Simulation summary

formula, symmetry, system, lab value, theory, remark, result
TaNb3Bi4, Pmm2, -, -, PET-MAD-S 1.6 (machine-learned potential), -, softest optical mode frequency at q = 0 (negative if unstable) 41.77 1/cm
Sc5InN6, "Cmmm, orthorhombic", ε_biax = +1% in the (100) plane, -, r2SCAN, doubtful, hole eff. mass (directional harmonic avg.) 0.519 m_0
chromium(II) iodide (CrI2), "P21, monoclinic", ε_biax = +3% in the (010) plane, "unstrained CrI2 (Cmc21): ordered moment = 2.95 μB (for Cr, 8 K, time-of-flight neutron powder diffraction)", vdW-DF-C09, -, maximum local spin moment 3.778 μ_B
Sc2InAlN4, "Cm, monoclinic", 10 GPa, -, PBEsol0, -, computed E_g^dir 3.346 eV
SiGe, "Pmma, orthorhombic", -, -, r2SCAN, -, energy per atom referenced to the I212121 atomic arrangement 1.528 meV per atom
L12 Ni3Fe, Pm-3m, -, volume = 11.14 Å³/atom (diffraction), LDA, -, average volume per atom 10 Å^3/atom
In8P3As5, "Amm2, orthorhombic", "Amm2 chemical order, 54% hetero-pairs", -, SevenNet-0 (machine-learned potential), -, total energy with respect to the Amm2 configuration with 42% unlike-atom pairs -0.016 meV per atom
yttrium monochloride (YCl), "R-3m, rhombohedral", -, -, r2SCAN, -, electronic DOS in a window of about ±0.2 eV centered on the Fermi energy 1.810 states/eV per atom; average v_F 0.958 10⁵ m/s
Ba2LaTaO6, "R-3, rhombohedral", -, -, PBEsol, -, lattice constant a 6.120 Å; lattice constant c 14.66 Å; calculated density 7.232 g/cm³; ⟨d_NN⟩ 2.172 Å
LaNi2Zn, "P63/mmc, hexagonal", ε_biax = +1.2% in the (0001) plane, -, PBEsol, -, "electronic DOS in a window of about ±0.4 eV centered on the Fermi energy 0.633 states/eV per atom; E_strain 2.146 meV per atom; average in-plane normal stress (+ tensile, − compressive) 1.946 GPa"
Hf4CN3, Cmmm, -, -, r2SCAN, -, lattice constant a 6.434 Å; cell length b 9.085 Å; lattice constant c 3.209 Å; calculated density 13.60 g/cm³; ⟨d_NN⟩ 2.259 Å; minimum first-shell coordination distance d_min of Hf 2.245 Å
K2AuP, "Cmcm, orthorhombic", -, volume = 27.90 Å³/atom (diffraction), PET-OMAD-S (machine-learned potential), -, average volume per atom 27 Å^3/atom
beta-Ga2O3, C2/m, +3% uniaxial strain along [100], unstrained Ga2O3 (C2/m): band gap = 4.9 eV (direct), PBEsol, -, computed E_gap 2.1 eV
FeNi2, "Cmcm, orthorhombic", -, "FeNi2 (alloy, Fm-3m): saturation moment per atom = 1.444 μB (2 K, SQUID)", PBE, -, net spin moment 1.3 Bohr magnetons per atom
SnSi3C4, P-43m, +1.6% uniaxial strain along [111], -, GW (G₀W₀@PBE), -, computed E_gap 2.3 eV
HfSSe, -, "sheet, +0.8% uniaxial strain along a shortest lattice vector", -, PBE, -, computed E_g^dir 1.522 eV
CdHgSTe, "P3m1, trigonal", ε_biax = -2% in the (0001) plane, -, PBEsol, -, lattice constant a 4.285 Å; lattice constant c 7.290 Å; calculated density 6.770 g/cm³; ⟨d_NN⟩ 2.590 Å; minimum first-shell coordination distance d_min of Te 2.748 Å; d_max from Te to its first coordination shell 2.796 Å
Nb2AgCu3, "P3m1, trigonal", -, -, SevenNet-0 (machine-learned potential), -, Hill shear modulus 15.05 GPa; E_VRH 43.25 GPa; elastic constant C11 122.9 GPa; elastic constant C12 119.3 GPa; elastic constant C13 82.62 GPa; elastic constant C33 212.2 GPa
hexagonal cadmium selenide, -, uniaxial strain ∥ [0001]: -3%, -, MACE-MPA-0 (machine-learned potential), -, softest optical mode frequency at q = 0 (negative if unstable) 33.25 1/cm
alpha-germanium selenide, "Pnma, orthorhombic", uniaxial strain ∥ [001]: -1.5%, "unstrained GeSe (orthorhombic layered, Pnma): smallest direct gap = 1.21 eV (300 K, photoreflectance)", HSE06, -, computed E_g^dir 1.420 eV
GaLuO3, "R-3, rhombohedral", -, -, r²SCAN+D4, -, elastic constant C33 284.4 GPa; elastic constant C44 76.71 GPa; VRH Poisson's ratio 0.336; longitudinal sound speed in the polycrystalline material 5.851 km s⁻¹; polycrystalline transverse sound velocity 2.908 km s⁻¹; elastic Debye temperature θ_D 431.3 K
Ga7Te10, "R32, rhombohedral", 4 GPa, Ga7Te10 (R32) at ambient pressure: volume = 31.10 Å³/atom (diffraction), r2SCAN, -, average volume per atom 29 Å^3/atom
CsRbPtCl3Br3, "R3m, rhombohedral", -, -, PBE, -, elastic constant C33 16.31 GPa; elastic constant C44 4.47 GPa
AgCuGa2Se4, I-4, -2.25% uniaxial strain along [110], -, GLLB-SC, -, computed E_g^dir 0.994 eV
Ge3N4, P31c, -, Ge3N4 (phase not stated): formation enthalpy = -15.7 kcal/mol (298 K), PBEsol, doubtful, ΔE_f -0.2 eV atom⁻¹
Ga3AlP4, "Pmm2, orthorhombic", uniaxial strain ∥ [001]: -1%, -, GLLB-SC, -, computed E_g^dir 2.612 eV
B2 CoFe, "Pm-3m, cubic", -, "ordered moment = 2.9 μB (for Fe, ordered alloy, neutron diffraction and magnetometer)", PBEsol, -, electronic DOS in a window of about ±0.2 eV centered on the Fermi energy 0.709 states/eV per atom; spin polarization ratio near the Fermi energy -58.45 %; maximum local spin moment 2.799 μ_B
zinc telluride (ZnTe), "P6422, hexagonal", -, -, Stillinger-Weber (force field), doubtful: it relaxed to a cell whose proportions differ from the given one's by over 8%, total energy per atom referenced to the zinc-blende (B3) structure 359.9 meV per atom
AgCu3O2, "Cmce, orthorhombic", ε_biax = +2% in the (001) plane, -, r2SCAN, -, effective mass of electrons 1.47 m_0
Al3NSb2, "I-4m2, tetragonal", -, -, SevenNet-l3i5 (machine-learned potential), doubtful: it relaxed to a cell whose proportions differ from the given one's by over 8%, bulk modulus B_0 65 GPa
GeSi5N8, "Pm, monoclinic", ε_biax = +1.5% in the (001) plane, -, PBE, -, effective mass of electrons 0.46 m_0
SnGeSeTe, "R3m, rhombohedral", ε_biax = -3% in the (0001) plane, -, PBEsol, -, average volume per atom 26 Å^3/atom